First-principles data

[GW (G0W0@r²SCAN)] YScO₃ (yttrium scandate) (No. 31): calculated band gap = 3.9 eV [expt.: YScO3 (amorphous): band gap = 6.0 eV (film)]
[optB86b-vdW] Ta₇Ir intermetallic (No. 229): bulk modulus = 223 GPa
[PET-OMat-S (machine-learned potential)] Ga3AlN2As2 (Pm), +2% biaxial strain in the (001) plane: energy relative to the unstrained cell = 6.964 meV/atom, mean in-plane stress, positive in tension = 3.302 GPa
[HSE] β-zinc pyrovanadate (No. 12), -4.5% biaxial strain parallel to (001): calculated smallest direct gap = 3.942 eV, hole mass (harmonic mean over directions) = 2.343 m_e
[MACE-MPA-0 (machine-learned potential)] SrZnO2 (Cmcm): volume = 14 Å³ per atom [expt.: SrZnO2 (Pnma): volume = 13.90 Å³/atom (diffraction)]
[r²SCAN+rVV10] V₃Re₂Al intermetallic (No. 123): net moment = 0.3 μB per atom
[HSE03] cesium potassium uranium bromide CsKUBr₆ (No. 216), +1.5% biaxial strain parallel to (111): net moment = 0.2 μB per atom
[rVV10] aluminum gallium selenide AlGaSe₂ (No. 8): energy of formation = -0.7 eV per atom
[SG4] Mg3Nb6O11 (P-3m1), +1.5% biaxial strain in the (10-10) plane (remark: doubtful: the gap is so narrow that the bands may be crossed or inverted): calculated band gap = 0.1 eV
[OFR2] ZrAu₃ intermetallic (No. 59), -1.5% biaxial strain parallel to (010): density of states within about 0.2 eV of the Fermi level = 0.491 states/eV per atom
[GGA-PBEsol] Cu₂ScLuO₂Se₂ (No. 99) (remark: doubtful): mean electronic relative permittivity = 9.656, long-wavelength refractive index (mean over directions) = 3.107
[HSE] CuMoO₄ (copper molybdate) (No. 15): net moment = 0.2 μB per atom
[OFR2] lithium germanide Li₈Ge (No. 139): volume = 17 Å³ per atom
[DD-PBE0] C4H10O (P1), at 6 GPa: calculated smallest direct gap = 10.08 eV
[GGA-PBEsol] Ti₃Ir intermetallic (No. 71): energy of formation = -0.6 eV per atom
[GGA-PBEsol] ZrTiPt2Si2 (R3m): calculated band gap = 1.1 eV
[HSE] Mg₈SeTe₇ (No. 42), +0.75% biaxial strain parallel to (100): lattice constant a = 8.982 Å, lattice constant b = 18.23 Å, lattice constant c = 12.87 Å, density = 3.679 g/cm³, mean distance to the nearest neighbour = 2.735 Å, shortest distance from Se to its first shell of neighbours = 2.615 Å
[MEAM (force field)] Cr₂Co₃ intermetallic (No. 139), under 20 GPa: volume = 10 Å³ per atom
[GGA-PBEsol] Al₂CS (No. 115): energy of formation = -0.5 eV per atom
[AM05] Hf3B2 (P4/mbm), on the lattice of Ta3B2: density of states within about 0.2 eV of the Fermi level = 0.787 states/eV per atom
[r²SCAN+SOC] cubic perovskite NiTlF₃ (remark: not the ground state): calculated band gap = 2.1 eV
[rev-vdW-DF2] Sn2ZrS3Te3 (P3m1), -0.8% uniaxial strain along [11-20]: volume = 27 Å³ per atom
[GGA-PBEsol] manganese aluminum germanide MnAl₂Ge (No. 63): volume = 14 Å³ per atom
[r²SCAN] Ti₂Sr₂As₂OF₂ (No. 139): density of states within about 0.2 eV of the Fermi level = 0.384 states/eV per atom